## TiAuAl in F-43m
GW (G0W0@r2SCAN) results
calculated direct gap E_g,dir: 1.413 eV

## L12 TaCo3, (001) plane strained biaxially by -0.75%
HSE06 hybrid DFT results
DOS within ~0.2 eV of E_F: 0.338 states/eV per atom
avg. Fermi velocity v_F: 4.551 10⁵ m/s
total energy per atom referenced to zero strain: 1.942 meV/atom
average in-plane stress (σ_xx + σ_yy)/2 (tensile > 0): -3.662 GPa

## Ba6In4AsP7 in P1
DFT-LDA results
remark: doubtful: it includes the strain energy of another functional's geometry
mixing energy relative to Ba3In2P4 and Ba3In2As4 in the C2/c structure: -3.135 meV/atom

## rocksalt SrO
DFT-LDA results
frequency of the highest optical mode at Γ in the computed cell: 319.9 cm⁻¹

## MgHf2In3 in P2/m
DFT-LDA results
DOS within ~0.4 eV of E_F: 0.402 states/eV per atom

## La4In4SeS in C2/m
DFT (PBEsol) results
remark: without LO-TO splitting
highest-frequency Γ mode without LO–TO splitting: 211 cm⁻¹

## BeCdSi2P4 in I-4
r2SCAN+D3(BJ) results
reciprocal of the direction-averaged inverse hole effective mass: 0.322 m_e
frequency of the highest optical mode at Γ in the computed cell: 530.6 cm⁻¹

## Pb2Cd2SSe3 in Pm, +2.4% shear strain between [001] and [010]
DFT (PBEsol) results
total energy per atom referenced to zero strain: 1.040 meV/atom
shear stress: 0.565 GPa

## KMgPCl6 in P312
PBEsol+D3 results
average volume per atom: 25.6 Å^3/atom

## MgZn5S2Se4 in Cm, -1.5% uniaxial strain along [001]
MACE-MPA-0 (machine-learned potential) results
total energy per atom referenced to zero strain: 1.488 meV/atom
axial stress under uniaxial loading (tensile positive): -1.373 GPa

## Mg2CdZn3Te6 in P3m1, +2.4% equibiaxial strain in (0001), other strain components zero
DFT (PBEsol) results
remark: doubtful
mean electronic dielectric constant ε_∞: 7.889
polarization-averaged long-wavelength refractive index: 2.809

## NaCuAsO4 in I-4
MACE-MPA-0 (machine-learned potential) results
enthalpy of formation: -1.34 eV atom⁻¹

## Cs3Au2Cl2Br3 in I4/mmm
HSE06 hybrid DFT results
enthalpy of formation: -1.19 eV atom⁻¹

## BaCaSe2O6 in R-3
r2SCAN+D3(BJ) results
effective mass of electrons: 1.91 m_e

## FeIr3 in P2/m
r2SCAN meta-GGA results
DOS within ~0.4 eV of E_F: 0.814 states/eV per atom
largest atomic spin magnetic moment: 3.277 μ_B

## SiO2 in I41/amd
DFT-LDA results
average volume per atom: 8.6 Å^3/atom
experiment: SiO2 (P3121): volume = 12.62 Å³/atom (diffraction)